| Formula | Symmetry | Theory | Result | measured |
|---|---|---|---|---|
| cubic perovskite CaZrO3 | - | PBEsol | energy of formation -3.19 eV per atom | CaZrO3 (Pnma): formation enthalpy -3.6625 eV/atom (298 K) |
| YAB (YAl3(BO3)4) | - | optB86b-vdW | elastic constant C33 258 GPa; elastic constant C44 68.5 GPa; elastic constant C66 87.2 GPa | C33 270.9 GPa (295 K, ultrasonic pulse-echo), C44 74.9 GPa (295 K, ultrasonic pulse-echo) |
| rhombohedral perovskite LaAlO3 | - | PBE0 | bulk modulus 201 GPa | bulk modulus 190 GPa |
| A15 Mo3Si | Pm-3n | RPBE | elastic constant C33 450 GPa; elastic constant C44 108 GPa; elastic constant C66 108 GPa | C44 130 GPa (single crystal, nanoindentation) |
| Er-211 (BaEr2CuO5) | - | RPBE | lattice constant a 12.264 Å; lattice constant b 5.713 Å; lattice constant c 7.283 Å | a = 12.142, b = 5.646, c = 7.107 Å (diffraction, on the paper's own axes) |
| trigonal FeBr2 | P-3m1 | HSE06 | lattice constant a 3.795 Å; lattice constant c 7.071 Å | a = 3.78 Å |
| topaz-OH (Al2SiO4(OH)2) | Pnma | r²SCAN | volume 8.1 Å³ per atom | - |
| Heusler Fe2VSn | - | HSE06, corrected for spin-orbit coupling | energy of formation 0.06 eV per atom | - |
| Pb3O4 | P42/mbc | rVV10 | energy of formation -1.15 eV per atom | formation enthalpy -718.4 kJ/mol (298.15 K) |
| Ag | Fm-3m | LDA | longitudinal speed of sound 4.13 km/s; transverse speed of sound 1.85 km/s; Debye temperature 244 K | longitudinal speed of sound 3.65 km/s (polycrystal, 295 K), transverse speed of sound 1690 m/s, or 1.69 km/s (fcc), Debye temperature 214 K (from elastic constants, from experimental elastic constants) |
| alpha-Zr | - | OFR2 | volume 23.4 Å³ per atom | volume 23.28 Å³/atom (diffraction) |
| hexagonal Pt2B | P63/mmc | HSE06+D3 | lattice constant a 2.869 Å; lattice constant c 10.245 Å | - |